According to BLYP, tetragonal Mn2B (I4/mcm) has a spin magnetic moment of Mn of 1.47 μB and a spin magnetic moment of B of 0.00 μB.

According to HSEsol, orthorhombic barium titanium oxide BaTi4O9 (#59) has a static ε_r of 42.3. Experiment gives it a static permittivity of 37.97 (ceramic, at 4 GHz).

At the LAK level, monoclinic gallium bromide GaBr3 (#14) shows a mean atomic volume of 32.9 A^3/atom. Experimentally, GaBr3 (P21/c) has a volume of 32.76 Å³/atom (diffraction).

At the r²SCAN+rVV10 level, rhombohedral perovskite CsGeCl3 shows a lattice parameter a of 7.573 Å and a lattice parameter c of 9.294 Å.